Computed values

[r2SCAN+rVV10] La3In4Cl (I4/mcm), -4.5% biaxial strain in the (100) plane: mean density of states in a window of roughly ±0.4 eV centred on E_F = 0.355 states/eV per atom
[DFT (PBE)] orthorhombic WCuAl₄ (Cmme): mean density of states in a window of roughly ±0.4 eV centred on E_F = 0.519 states/eV per atom
[GFN1-xTB (tight binding)] LiCuTi4S8 (F-43m): mean density of states in a window of roughly ±0.4 eV centred on E_F = 0.922 states/eV per atom
[DFT (PBEsol)] rhombohedral CsGa₇ (R3̄m), -1.5% axial strain in the [11̄00] direction: mean density of states in a window of roughly ±0.4 eV centred on E_F = 0.154 states/eV per atom, E_strain = 1.125 meV/atom, σ_uniaxial (tensile > 0) = -1.033 GPa
[WC] orthorhombic Hf₃Ti₅Si₈ (Pmm2), under 20 GPa: mean density of states in a window of roughly ±0.4 eV centred on E_F = 0.474 states/eV per atom
[DFT (PBEsol)] Li3Co2NbO6 (C2/m): mean density of states in a window of roughly ±0.4 eV centred on E_F = 0.280 states/eV per atom, spin polarization around the Fermi energy = -63.22 %, max. atomic spin moment m_s = 2.526 μ_B
[r2SCAN meta-GGA] LiZn2O3 (C2/c), on the lattice of LiMn2O3 (remark: doubtful): mean density of states in a window of roughly ±0.4 eV centred on E_F = 0.474 states/eV per atom
[r2SCAN meta-GGA] monoclinic NbO₂ (C2/m), at the lattice parameters of VO₂: mean density of states in a window of roughly ±0.4 eV centred on E_F = 0.118 states/eV per atom
[r2SCAN meta-GGA] monoclinic YBiSc₈Ga₂N₁₂ (C2/m): mean density of states in a window of roughly ±0.4 eV centred on E_F = 0.106 states/eV per atom
[r2SCAN meta-GGA] orthorhombic Ba₃ZrNb₂O₉ (Cmmm): mean density of states in a window of roughly ±0.4 eV centred on E_F = 0.204 states/eV per atom
[r2SCAN+rVV10] SrPbMn4O6 (Cmmm): mean density of states in a window of roughly ±0.4 eV centred on E_F = 0.222 states/eV per atom, spin polarization around the Fermi energy = 55.24 %, max. atomic spin moment m_s = 3.890 μ_B
[r2SCAN meta-GGA] CoS2 (Pa-3): mean density of states in a window of roughly ±0.4 eV centred on E_F = 0.321 states/eV per atom, spin polarization around the Fermi energy = 99.97 %, max. atomic spin moment m_s = 1.049 μ_B [expt.: ordered moment 0.85 μB (for Co, neutron diffraction)]